Task: estimate the PET-OMat-S (machine-learned potential) result for GeInLa (P-6m2, hexagonal).
Answer: bulk modulus 57 GPa

Q: What does SevenNet-0 (machine-learned potential) give for Al6CoNi3Rh2 (Pmm2, orthorhombic)?
A: The bulk modulus is 160 GPa.

Task: estimate the DFT (PBE) result for cubic lanthanum aluminium oxide (Pm-3m, cubic) (constrained to the YAlO3 lattice).
Answer: bulk modulus 266 GPa
As measured, unstrained LaAlO3 (R-3c) has a bulk modulus of 190 GPa.

Q: What does DFT (PBEsol) give for GaInS3 (R32, rhombohedral)?
A: The bulk modulus is 86 GPa.